CuGe4 (P3121) / PBEsol / bulk modulus B: 78 GPa
Mg2Co2Si (P4/mbm) / PBEsol / bulk modulus B: 120 GPa
Co2WSi3 (P-4m2) / PET-OMat-S (machine-learned potential) / bulk modulus B: 199 GPa
Y2LuZn6Al6 (Fmmm) / HSE06 / bulk modulus B: 84 GPa
ordered RbK0.25Na0.25Li0.5Te (I-42m) / PBEsol / bulk modulus B: 17 GPa
AlGaTe2 (Cm) / rVV10 / bulk modulus B: 26 GPa
SrF2 (P4/nmm) / PBEsol / bulk modulus B: 66 GPa [expt.: SrF2 (phase not stated): bulk modulus = 74 GPa (80 K)]
ordered Sc0.2In0.4Ga0.4N (Imm2) / PET-OMAD-S (machine-learned potential) / bulk modulus B: 150 GPa
dipotassium oxide (Pnma) / PET-OMAD-S (machine-learned potential) / bulk modulus B: 25 GPa
Cd6Cu (R-3) / r2SCAN / bulk modulus B: 53 GPa
TiTa (Pmmn), lattice parameters set to TiMo values / r2SCAN / bulk modulus B: 204 GPa
MgLa2SiO6 (R-3) / MACE-MPA-0 (machine-learned potential) / bulk modulus B: 170 GPa
alpha-tungsten monoboride (I4_1/amd) / PBEsol / bulk modulus B: 361 GPa [expt.: bulk modulus = 381 GPa (powder, radial X-ray diffraction in a diamond anvil cell to 36 GPa)]
CrPd2Ag (P4/mmm) / PBEsol / bulk modulus B: 161 GPa
Nb2PtAl3 (R-3m) / MACE-MPA-0 (machine-learned potential) / bulk modulus B: 153 GPa
LuCuO2 (P6_3/mmc) / PBEsol / bulk modulus B: 134 GPa
GaGeSb (P-3m1) / PET-MAD-S 1.6 (machine-learned potential) / bulk modulus B: 52 GPa
Ti3VAl2N2 (P-6m2) / MACE-MPA-0 (machine-learned potential) / bulk modulus B: 172 GPa
SrSc2HfO6 (R-3) / MACE-MPA-0+D3(BJ) (machine-learned potential) / bulk modulus B: 130 GPa
MgRuCo2C (P4/mmm) / LDA (remark: doubtful) / bulk modulus B: 243 GPa
Au8Zn2Ga (C2/m) / PET-MAD-S 1.6 (machine-learned potential) / bulk modulus B: 102 GPa
TaPd (P4/nmm) / LDA / bulk modulus B: 249 GPa
La2CoLiC (P4/mmm) / PBEsol / bulk modulus B: 80 GPa
EuHg2 (P6/mmm) / MACE-MPA-0 (machine-learned potential) / bulk modulus B: 36 GPa
Ca2MgGeN (P4/mmm) / SevenNet-l3i5 (machine-learned potential) / bulk modulus B: 68 GPa
Ba3HfZr2As6 (C2/m), lattice parameters set to Ba3HfZr2P6 values / PBEsol / bulk modulus B: 95 GPa
ordered PbS0.2Se0.4Te0.4 (R-3m), R-3m-type order, 43% pairs of dissimilar atoms / MACE-MPA-0 (machine-learned potential) / bulk modulus B: 42 GPa
Ta5Pd (P4/mmm) / PET-OMAD-S (machine-learned potential) / bulk modulus B: 191 GPa
YAg2Si2 (I4/mmm) / PBEsol / bulk modulus B: 113 GPa
Mn3Ge (Pm-3n) / PBEsol / bulk modulus B: 245 GPa [expt.: Mn3Ge (hexagonal kagome, antiferromagnetic, P63/mmc): bulk modulus = 65.9 GPa (single crystal, 300 K, resonant ultrasound spectroscopy)]
ZnAl2B6 (P6/mmm) / PBEsol / bulk modulus B: 191 GPa
LiBi4Ta3O14 (C2/c) / PBEsol / bulk modulus B: 126 GPa